According to DFT-PBEsol, TlNaS (P4/nmm) has an average volume per atom of 24 A^3/atom. According to PET-MAD-S 1.6 (machine-learned potential), ordered ZnS0.4Te0.6 (Imm2) has an average volume per atom of 25 A^3/atom. According to PET-OMAD-S (machine-learned potential), C1 Cu2 La1 Ru2 (P4/mmm) has an average volume per atom of 15 A^3/atom. According to DFT-r2SCAN, O9 Si4 Sn1 (C2) has an average volume per atom of 11 A^3/atom. At the DFT-r2SCAN level, Ga5 Pd1 Sc1 (P4/mmm) shows an average volume per atom of 17 A^3/atom. At the r2SCAN+rVV10 level, Ag1 Ir2 Ru3 (P3m1) shows an average volume per atom of 14 A^3/atom. According to rVV10, ordered W0.75Mo0.25S0.5Se1.5 (Pmm2) has an average volume per atom of 21 A^3/atom. At the r2SCAN+rVV10 level, wolframite-type MgMoO4 (biaxial ε∥ = -1.2%, (001) plane) shows an average volume per atom of 11 A^3/atom. As measured, unstrained MgMoO4 (C2/m) has a volume of 13.23 Å³/atom (293 K, diffraction). At the DFT-r2SCAN level, ordered Ge0.25Si0.75 (Pmmn) (biaxial ε∥ = +1.5%, (001) plane) shows an average volume per atom of 21 A^3/atom. According to DFT-HSE06, Ag2 Ba1 Sn3 (P6/mmm) has an average volume per atom of 27 A^3/atom. At the MACE-MPA-0 (machine-learned potential) level, BaPt2Ni (R-3m) shows an average volume per atom of 24 A^3/atom. At the r2SCAN+D3(BJ) level, bcc SF6 (Im-3m) (at 8 GPa) shows an average volume per atom of 11 A^3/atom. As measured, SF6 (C2/m) at ambient pressure has a volume of 12.64 Å³/atom (diffraction). At the MACE-MPA-0+D3(BJ) (machine-learned potential) level, ordered KAl0.5In0.5O2 (P2/m) shows an average volume per atom of 13 A^3/atom. According to r2SCAN+rVV10, Ag1 Ti5 (Cmmm) has an average volume per atom of 17 A^3/atom. At the DFT-PBEsol level, CsCuI2 (P4/nmm) shows an average volume per atom of 36 A^3/atom. According to PET-OMAD-S (machine-learned potential), CaCdC2N4 (R-3m) (2 + 2 superlattice) has an average volume per atom of 14 A^3/atom.